Computed values

- NiTa2S5 (No. 63): RPBE (remark: it relaxed far from the starting structure) theoretical E_g 0.0 eV [observed: band gap 0.3 eV (single crystal, 15 K, electronic Raman scattering)]